Calculated properties

Compound & Symmetry & Case & Method & Remark & Theoretical energy gap [eV] & experimental value \\
\hline
lithium oxide & No. 62 & 16 GPa & r2SCAN & - & 8.3 & Li2O (Fm-3m) at ambient pressure: band gap 8.0 eV \\
Mg2ZnHgSSe3 & Pm & at 2 GPa & HSE06 & - & 1.9 & - \\
Mg2Hg6S5Se3 & P3m1 & +2.4% biaxial strain in the (11-20) plane, other dimensions held & HSE06 & - & 0.3 & - \\
C$_{22}$H$_{14}$N$_2$ & No. 14 & 1.5 GPa & HISS & - & 2.9 & - \\
CdFe$_3$O$_4$ & No. 166 & - & HSE06 & doubtful & 1.3 & - \\
KAsHf$_2$O$_6$ & No. 38 & 9 GPa & PBE0@PBE & - & 5.9 & - \\
Pd$_2$In & No. 62 & - & PBEsol & - & 0.0 & - \\
Ru$_2$FeAl & No. 225 & +1.6% isotropic strain within the (110) plane & HSE06 & not the ground state & 0.0 & - \\